Simulation summary

The (0001) facet of α-quartz SiO₂ (film thickness 7.3 Å) was studied in PBEsol+D3(BJ) (remark: doubtful: it includes the strain energy of another functional's geometry), where its surface energy equals 2.51 J/m2. Experimentally, SiO2 (quartz, P3121) has a mean surface energy of 0.78 J/m² (powder).
Neutral copper in an interstitial position (Cuᵢ) in CuAu-ordered Ga₀.₅Al₀.₅As (#115) (relative to the pure elements, supercell of 32 atoms) was studied in DFT (PBE), where its formation energy equals 1.80 eV.
The (0001) facet of InC (#194) (film thickness 10.0 Å) was studied in DFT (r2SCAN), where its density of states within about 0.2 eV of the Fermi level equals 0.457 states/eV per atom.
Nb₃VO₈ (#71) was studied in DFT-LDA (remark: doubtful), where its formation energy equals -2.97 eV/atom.
Within WC, AlGaNAs (#25) (remark: doubtful) is found to have a density of states within about 0.4 eV of the Fermi level of 0.149 states/eV per atom.
The (112̄0) facet of wurtzite Si₀.₅Ge₀.₅ (#186) (7.8 Å layer with hydrogen surface passivation) was studied in DFT-LDA, where its theoretical band gap equals 1.56 eV. In the lab, Si0.5Ge0.5 (alloy, amorphous) shows an optical gap of 1.43 eV (film, hydrogenated a-Si,Ge:H, about 50 at.% Ge, magnetron sputtered, Tauc plot).
ordered SnPb₃Se₂.₅Te₀.₅S (#6) was studied in PET-OMat-S (machine-learned potential), where its volume equals 29.9 Å³/atom.
Within DFT (PBEsol), Ga₂CS (#160) is found to have an elastic Debye temperature of 444.0 K.
A neutral vacant sulfur site (VS) (site 1 of 4) in HfSnS₄ (#156) (supercell of 24 atoms) was studied in PBE0, where its theoretical widest gap near the Fermi level equals 2.005 eV and its theoretical gap between filled and empty levels equals 2.005 eV.
Within PBE+D3(BJ), the (0 1 0) facet of MgSiSb₂ (#33) (film thickness 9.0 Å) is found to have an ionization potential of 4.79 eV.
Within DFT (r2SCAN), Ga₂AlAs₃ (#6) is found to have a mean distance from Ga to its 4 nearest neighbours of 2.457 Å.
An atomically thin sheet of YCl₃ (#12) (1 ML) was studied in PBE+D3(BJ), where its cleavage energy equals 0.15 J/m2.
Within WC, the (112̄0) facet of SrAlSi (#187) (film thickness 10.6 Å) (remark: doubtful: it includes the strain energy of another functional's geometry) is found to have a surface energy of 1.01 J/m2.
Within HSE06@PBE, ordered Hf₀.₅Zr₀.₅O₂ (#65) is found to have a theoretical band gap of 5.67 eV.
Within DFT (PBEsol), a neutral vacant platinum site (VPt) (next to 7 Ni, 1 Pt and 5 Si) in ordered PtNi₃Ge₀.₅Si₁.₅ (#6) (supercell of 24 atoms) (remark: doubtful: the average over energy may be far from the value at the Fermi level itself, and can even change the other way) is found to have a density of states within about 0.4 eV of the Fermi level of 0.393 states/eV per atom.
Within DFT (PBEsol), a substitutional chlorine impurity at the oxygen site (ClO) (site 1 of 2) in YScO₃ (#155) (1 in every 18 substituted) is found to have a substitution energy of 4.15 eV.
Neutral hydrogen in an interstitial position (Hᵢ) in ordered PtS₀.₅SeTe₀.₅ (#6) (supercell of 24 atoms) was studied in PBE+D3(BJ), where its largest shift of a host atom equals 0.492 Å.
A substitutional indium impurity at the tin site (InSn) in SnSi₁₁ (#115) (1 in every 4 substituted) was studied in DFT (PBEsol) (remark: doubtful), where its net spin moment of the cell equals 0.262 μB and its largest spin moment on one atom equals 0.025 μB.
The (1 1 0) facet of CaMgGe (#216) (film thickness 4.8 Å) was studied in PET-OMat-S (machine-learned potential), where its surface energy equals 0.60 J/m2.
Within rev-vdW-DF2, a substitutional chlorine impurity at the selenium site (ClSe) (next to 3 Mo) in ordered W₀.₅Mo₀.₅SeTe (#156) (1 in every 8 substituted) is found to have a lattice constant a of 3.410 Å, a lattice constant c of 13.57 Å, a mean distance from the doped site to its 3 nearest neighbours of 2.523 Å and a change in volume per atom of -0.594 %.
The (0 1 0) facet of Sn₃Ge₂Pb (#44) (film thickness 6.7 Å) was studied in DFT (PBEsol), where its mean distance to the nearest neighbour equals 2.746 Å, its distance between the film's outermost nuclei equals 5.302 Å and its shortest distance between two atoms equals 2.725 Å.
Within HSE06@PBE, ordered GeS₀.₇₅Se₁.₂₅ (#5) is found to have a theoretical band gap of 2.72 eV.
Zn4S3O (P-43m) was studied in MACE-MPA-0 (machine-learned potential), where its volume equals 17.9 Å³/atom.
Within DFT (PBE), the (112̄0) facet of CaMgSi (#187) (film thickness 11.4 Å) is found to have a density of states within about 0.2 eV of the Fermi level of 0.559 states/eV per atom.
Within DFT (PBE), a neutral vacant arsenic site (VAs) (site 1 of 6) in In₂AlAs₃ (#156) (supercell of 48 atoms) (remark: doubtful: the moment doesn't fit the electron count, so bands are partly filled on this k-mesh) is found to have a net spin moment of the cell of 0.778 μB and a largest spin moment on one atom of 0.050 μB.
The (100) surface of ZrO2 (P42/nmc) (9.1 Å film) was studied in DFT (PBE), where its ionization potential equals 5.08 eV.
ordered AlP₀.₅As₀.₂₅Sb₀.₂₅ (#6) was studied in PET-OMat-S+D3(BJ) (machine-learned potential), where its bulk modulus equals 72 GPa.
Within PET-OMat-S (machine-learned potential), the (0 0 1) facet of W₂MoSi₆ (#21) (film thickness 19.9 Å) is found to have a surface energy of 1.63 J/m2.
Within DFT (PBE), neutral antisite iridium on the aluminum sublattice (IrAl) in B2 AlIr (supercell of 32 atoms) is found to have a density of states within about 0.4 eV of the Fermi level of 0.382 states/eV per atom.
Within vdW-DF-cx, Ga substituting for Ge in WGeSi (I4mm) (1 in 9) (remark: doubtful: it includes the strain energy of another functional's geometry) is found to have a substitution energy of -0.20 eV.
Within rSCAN, the (1 1 0) facet of cubic GaP (film thickness 13.5 Å) (remark: doubtful: it includes the strain energy of another functional's geometry) is found to have a surface energy of 0.91 J/m2. In experiments on it, the surface energy is 1.9 J/m² (zinc-blende, (110) face).
Within PET-OMat-S (machine-learned potential), half-Heusler LiZnP is found to have a volume of 15.8 Å³/atom. Experimentally, it has a volume of 16.08 Å³/atom (diffraction).